formula, space group, case, functional, remark, computed smallest direct gap [eV], expt.
ordered Sc0.5In0.5N, P3m1, at the lattice parameters of ScGaN2, PBE, -, 1.883, -
MoSSe, P63mc, -, GW (G₀W₀@LDA), doubtful, 1.964, -
ordered GaTe0.5Se0.5, P3m1, -, HSE06@PBE, -, 0.978, "GaTe0.5Se0.5 (alloy, monoclinic, C2/m): band gap 1.8 eV (nanostructure, photoluminescence)"
MgTe, P63mc, -, PBEsol, -, 2.234, MgTe (F-43m): band gap 3.5 eV (quoted in the Experimental column of Table 1)
PbZrO2Br2, P4mm, -, PBE0@PBE, -, 4.785, -
In2AlGaAs4, P3m1, at 3 GPa, PBEsol, -, 0.198, -
GeSi5, Pmma, -, r2SCAN, -, 0.893, -
In2TlScI6, Fm-3m, pressurized to 8 GPa, r²SCAN+rVV10, -, 1.121, -
Pb2Zn3S4Se, Imm2, -, PBE, -, 1.268, -
RbGeBr2I, P4/mmm, -, PBE, -, 0.471, -
CdZnSSe, Pmm2, -0.8% uniaxial strain along [001], r²SCANh, -, 1.978, "Cd0.5Zn0.5S0.5Se0.5 (wurtzite, P63mc): band gap 2.45 eV (film, 300 K, optical transmission)"
BaSrTi2O6, P4/mmm, -, HSE06, -, 3.448, "BaSrTi2O6 (alloy, Pm-3m): smallest direct gap 3.96 eV (film, optical transmittance)"
LiAlO2, R-3m, -, PBE, -, 3.888, -
AlGa2PAs2, Imm2, -, HSE06@PBE, -, 1.838, -
SrCaC2O6, Pmc21, -, r²SCAN+D4, -, 5.503, -
Ti3SiO8, Cmmm, -, PBEsol, -, 1.530, -